First-principles data

According to TPSSh, Al substituting for Ga (site 2 of 2) in La3Ga5SnO14 (P321) (1 in 10) has a calculated widest DOS gap near the Fermi level EF of 4.648 eV and a calculated E_gap (HOMO-LUMO) of 4.648 eV. In experiments on undoped La3Ga5SnO14 (P321), the band gap is 4.6 eV (UV-vis absorption edge). At the N12-SX level, orthorhombic MgHg3Se2Te2 (Cmm2) shows a calculated widest DOS gap near the Fermi level EF of 0.697 eV and a calculated E_gap (HOMO-LUMO) of 0.697 eV. At the HSE06 level, a neutral O vacancy in CaRu2O6 (P-31m) (27-atom cell) (remark: doubtful: the cells may be in different spin or electronic states, so their differences needn't come from the stated change) shows a calculated widest DOS gap near the Fermi level EF of 1.144 eV and a calculated E_gap (HOMO-LUMO) of 1.144 eV. According to r2SCAN, orthorhombic NaTl3Br4 (Cmmm) has a calculated widest DOS gap near the Fermi level EF of 2.389 eV and a calculated E_gap (HOMO-LUMO) of 2.389 eV.